{"formula": "AlBP2", "sg": "P-4m2", "case": "-2% uniaxial strain along [100]", "xc": "DFT (PBEsol)", "bulk modulus [GPa]": 121}
{"formula": "ω-Ti", "case": "at 12 GPa", "xc": "GFN1-xTB (tight binding)", "lowest optical phonon at the zone centre (negative if imaginary) [cm⁻¹]": -88.35}
{"formula": "zinc-blende HgTe", "xc": "DFT (PBEsol)", "remark": "without LO-TO splitting", "highest zone-center phonon frequency [cm⁻¹]": 110, "experiment": "HgTe (zinc blende, F-43m): highest zone-centre phonon 116 cm⁻¹ (film, 1.5 K, resonant Raman scattering)"}
{"formula": "InAl2BN4", "sg": "P-42m", "case": "+2% uniaxial strain along [001]", "xc": "LDA+SOC", "theoretical band gap [eV]": 2.1}
{"formula": "calcite-type CdCO₃", "xc": "DFT-LDA", "theoretical band gap [eV]": 3.0}
{"formula": "RbO3Br", "sg": "R3m", "case": "+1% biaxial strain in the (0001) plane", "xc": "DFT (PBEsol)", "volume [Å³ per atom]": 18}
{"formula": "AlGaP₂", "sg": "P-4m2, No. 115", "xc": "PBE+D3(BJ)", "hole mass (harmonic mean over directions) [m_e]": 0.285}
{"formula": "rock-salt BaSe", "sg": "Fm-3m", "case": "+1% biaxial strain in the (001) plane", "xc": "HSE06@PBE", "theoretical band gap [eV]": 2.7, "experiment": "unstrained BaSe (Fm-3m): band gap 3.6 eV"}
{"formula": "LiBeSb", "sg": "P4/nmm, No. 129", "xc": "DFT (PBEsol)", "elastic constant C13 [GPa]": 20.16, "elastic constant C33 [GPa]": 62.78, "elastic constant C44 [GPa]": 23.75, "Poisson's ratio (Hill average)": 0.273, "longitudinal speed of sound in a polycrystal [km/s]": 4.148, "transverse speed of sound in a polycrystal [km/s]": 2.318}
{"formula": "ceria (CeO₂)", "case": "biaxially strained by -1.5% in the (001) plane", "xc": "DFT (PBEsol)", "remark": "without LO-TO splitting", "highest zone-center phonon frequency [cm⁻¹]": 461, "experiment": "unstrained CeO2 (cubic fluorite, Fm-3m): highest zone-centre phonon 462 cm⁻¹ (powder, Raman spectroscopy)"}
{"formula": "zinc-blende BP", "case": "+1.5% strain applied along the [111] axis", "xc": "WC", "volume [Å³ per atom]": 12, "experiment": "unstrained BP (F-43m): volume 11.68 Å³/atom (diffraction)"}
{"formula": "BN", "sg": "F-43m", "case": "+2% biaxial strain in the (001) plane, other dimensions held", "xc": "DFT (PBEsol)", "theoretical smallest direct gap [eV]": 8.455, "experiment": "BN (hexagonal (layered), P63/mmc): smallest direct gap 6.42 eV (film, 300 K, photocurrent excitation spectroscopy)"}
{"formula": "NbCuRhAl", "sg": "P4mm, No. 99", "xc": "DFT (PBEsol)", "resistivity at 300 K [μΩ cm]": 27}
{"formula": "rutile-type IrO₂", "xc": "DFT (PBE)", "density of states within about 0.2 eV of the Fermi level [states/eV per atom]": 0.479}
{"formula": "hexagonal Na₃P", "sg": "P6₃/mmc, No. 194", "case": "biaxially strained by +1% in the (0001) plane", "xc": "PBEsol+D3(BJ)", "theoretical band gap [eV]": 0.6}
{"formula": "HfTiCN", "sg": "P3m1", "xc": "r2SCAN meta-GGA", "remark": "without LO-TO splitting", "highest zone-center phonon frequency [cm⁻¹]": 725}
{"formula": "B₂NAs", "sg": "P-4m2, No. 115", "case": "biaxially strained by -2% in the (001) plane", "xc": "DFT-LDA", "energy relative to the unstrained cell [meV/atom]": 11.30, "mean in-plane stress, positive in tension [GPa]": -10.09}
{"formula": "rock-salt ScS", "sg": "Fm-3m, No. 225", "xc": "PBE+SOC", "theoretical band gap [eV]": 0.0, "experiment": "band gap 0 eV (a metal, no gap)"}
{"formula": "Al3As2Sb", "sg": "I-4m2", "xc": "PET-OMAD-S (machine-learned potential)", "shear modulus (Hill average) [GPa]": 32.30, "Young's modulus (Hill average) [GPa]": 82.24, "elastic constant C11 [GPa]": 109.0, "elastic constant C12 [GPa]": 26.43, "elastic constant C13 [GPa]": 46.34, "elastic constant C33 [GPa]": 87.62}
{"formula": "wurtzite AlN", "xc": "DFT (PBEsol)", "mean electron effective mass [electron masses]": 0.30}
{"formula": "Na4MgZn3As4", "sg": "I-42m", "xc": "PET-OMAD-S (machine-learned potential)", "transverse speed of sound in a polycrystal [km/s]": 2.300, "elastic Debye temperature [K]": 277.3}
{"formula": "wurtzite BeO", "sg": "P63mc", "case": "at 10 GPa", "xc": "GW (G0W0@PBE)", "theoretical band gap [eV]": 10.9, "experiment": "BeO (P63mc) at ambient pressure: band gap 10.6 eV"}
{"formula": "L12 NbZn₃", "sg": "Pm-3m, No. 221", "xc": "DFT (PBEsol)", "remark": "without LO-TO splitting", "highest zone-center phonon frequency [cm⁻¹]": 249}
{"formula": "Au2BiSn", "sg": "P-6m2", "xc": "r2SCAN meta-GGA", "volume [Å³ per atom]": 25}
{"formula": "HgMgBi", "sg": "P4/nmm", "xc": "r2SCAN meta-GGA", "remark": "doubtful", "density of states within about 0.2 eV of the Fermi level [states/eV per atom]": 0.363}
{"formula": "Al₆P₅N", "sg": "P31m, No. 157", "xc": "DFT (PBE)", "formation energy [eV per atom]": -0.7}
{"formula": "cubic double perovskite Ba₂MgWO₆", "case": "at 10 GPa", "xc": "BLYP", "volume [Å³ per atom]": 13, "experiment": "Ba2MgWO6 (Fm-3m) at ambient pressure: volume 13.32 Å³/atom (diffraction)"}
{"formula": "rock-salt ScN", "case": "+2.4% strain applied along the [110] axis", "xc": "r2SCAN meta-GGA", "theoretical smallest direct gap [eV]": 1.204, "experiment": "unstrained ScN (rock-salt, Fm-3m): smallest direct gap 2.1 eV"}
{"formula": "PbTiO₃", "sg": "P4mm, No. 99", "case": "at 4 GPa", "xc": "DFT (PBEsol)", "bulk modulus [GPa]": 145, "experiment": "PbTiO3 (tetragonal perovskite, P4mm) at ambient pressure: bulk modulus 88 GPa (single crystal, Brillouin light scattering)"}
{"formula": "InAl₂Sb₃", "sg": "P3m1, No. 156", "xc": "DFT (PBEsol)", "mean electron effective mass [electron masses]": 0.05}
{"formula": "Ru₄Al₃Si", "sg": "Im-3m, No. 229", "xc": "DFT-LDA", "formation energy [eV per atom]": -0.7}
{"formula": "AlSb", "sg": "F-43m", "xc": "DFT-LDA", "volume [Å³ per atom]": 28, "experiment": "volume 28.86 Å³/atom (diffraction)"}